First-principles data

| Crystal | Space group | System | expt. | Functional | Remark | Result |
|---|---|---|---|---|---|---|
| aluminum monoselenide (AlSe) | C2/m, #12 | - | - | r2SCAN+D3(BJ) | - | lowest zone-center optical phonon frequency (negative if imaginary) 116.2 cm⁻¹ |
| Sr5N2S2 | C2/m, #12 | - | - | r2SCAN+SOC | - | formation enthalpy -1.42 eV atom⁻¹ |
| Sc4PAsBi2 | P2/m, #10 | - | - | MACE-MPA-0 (machine-learned potential) | - | compression modulus 76 GPa |
| Na2ScInI4Br2 | P-1, #2 | - | - | LDA | - | conduction-band effective mass 0.72 m_e |
| barium aluminum tantalate (Ba2AlTaO6) | Fm-3m, #225 | - | - | LMBJ | doubtful | orientationally averaged effective hole mass (harmonic average) 1.415 m_e |
| NbNiPt | C2/c, #15 | +4.5% biaxial strain parallel to (001) | - | r²SCAN | without LO-TO splitting | top zone-centre optical mode 263 cm⁻¹ |
| SBr | Aea2 | - | volume 30.02 Å³/atom (diffraction) | HSE06+D3 | - | average volume per atom 33.4 Å3/atom |
| BaIr2As2 | I4/mmm, #139 | - | - | rev-vdW-DF2 | - | formation enthalpy -0.52 eV atom⁻¹ |
| TaPd2Ni | P4/mmm, #123 | -2.4% biaxial strain parallel to (001) | - | vdW-DF2 | - | density of states N(E) averaged over approximately EF ± 0.2 eV 1.827 states/eV per atom; average vF 1.515 10⁵ m/s; spin polarization P close to the Fermi level 21.77 %; highest spin moment of any atom 0.248 μB; elastic strain energy 13.85 meV atom⁻¹; ⟨σ∥⟩ (tension positive) -6.004 GPa |
| LaCu2BiO2S2 | P4mm, #99 | using the LaCu2BiO2Se2 cell parameters | - | HSE06 | without LO-TO splitting | top zone-centre optical mode 449 cm⁻¹ |
| SnGe4C | Imm2, #44 | pressurized to 3 GPa | - | HSE06 | - | calculated bandgap energy 0.00 eV |
| HgHfF6 | R-3, #148 | - | - | HSE06 | - | calculated bandgap energy 5.81 eV |
| ordered Ga0.5Al0.5N | P4/nmm, #129 | pressurized to 4 GPa | - | DD-RSH-CAM | - | calculated bandgap energy 4.15 eV |
| Mg2ScPb | P4/mmm, #123 | - | - | r2SCAN+SOC | - | density of states N(E) averaged over approximately EF ± 0.2 eV 0.375 states/eV per atom; average vF 6.208 10⁵ m/s |
| Cu2ZnCl4 | I-42m, #121 | - | - | GFN1-xTB (tight binding) | doubtful | orientationally averaged effective hole mass (harmonic average) 4.685 m_e |
| spinel cadmium indate | Fd-3m, #227 | +2.4% (111) biaxial strain, out-of-plane dimension fixed | - | PBEsol | - | elastic strain energy 15.16 meV atom⁻¹; ⟨σ∥⟩ (tension positive) 6.921 GPa |
| SnCl3Br | Pmn21, #31 | - | - | HSE06+D3(BJ) | - | average volume per atom 32.3 Å3/atom |
| CGe2Si5 | I-42m | +0.75% shear strain between [110] and [001] | - | r²SCAN | - | calculated minimum vertical band gap 0.530 eV |
| CaTl2SnSe4 | I-42m | - | - | PBE0-1/3 | - | elastic stiffness c11 39.86 GPa; elastic stiffness c12 9.31 GPa; elastic stiffness c13 14.20 GPa; elastic stiffness c33 67.63 GPa; elastic stiffness c44 -3.17 GPa |
| KNaCdTe2 | I-4m2, #119 | - | - | LDA | doubtful | mean electronic dielectric constant ε∞ 6.677; mean long-wavelength refractive index 2.584 |
| Ca2Rh3Pt2B4 | Fmmm, #69 | - | - | BEEF-vdW | - | density of states N(E) averaged over approximately EF ± 0.4 eV 0.316 states/eV per atom |
| Hg2Zn4S5Se | R3m, #160 | - | - | r²SCAN | - | formation enthalpy -0.69 eV atom⁻¹ |
| SrIr2In2 | I4/mmm, #139 | - | - | PET-OMat-S (machine-learned potential) | - | average volume per atom 23.0 Å3/atom |
| Be3HgTe4 | P-43m, #215 | +3% biaxial strain parallel to (110) | - | GFN1-xTB (tight binding) | - | average volume per atom 24.9 Å3/atom |
| cubic Cs2NaAlF6 | Fm-3m | +2% biaxial strain in the (001) plane | - | PBEsol | without LO-TO splitting | top zone-centre optical mode 524 cm⁻¹ |
| LuNbO4 | Cmcm | - | - | r²SCAN | without LO-TO splitting | top zone-centre optical mode 896 cm⁻¹ |
| SnBi4Se7 | P-3m1, #164 | - | - | TASK | - | orientationally averaged effective hole mass (harmonic average) 0.424 m_e |
| Hf2NbRu2Cu | P4mm, #99 | - | - | PBEsol | - | density of states N(E) averaged over approximately EF ± 0.2 eV 0.453 states/eV per atom; G_Hill 76.15 GPa; E_VRH 202.7 GPa; elastic stiffness c11 317.1 GPa; elastic stiffness c12 132.0 GPa; elastic stiffness c13 160.9 GPa |
| Mg3AgAl3Ge2 | P-62m, #189 | - | - | r²SCAN | - | density of states N(E) averaged over approximately EF ± 0.2 eV 0.278 states/eV per atom |
| Cd4HgS4Se | R3m | - | - | PBEsol | without LO-TO splitting | top zone-centre optical mode 290 cm⁻¹ |
| Cd3ZnS2Te2 | P3m1, #156 | pressurized to 1.5 GPa | - | Stillinger-Weber (force field) | without LO-TO splitting | top zone-centre optical mode 417 cm⁻¹ |
| Cs3SbTe3 | R3m | - | - | PBEsol | doubtful | static dielectric constant ε0 8.9 |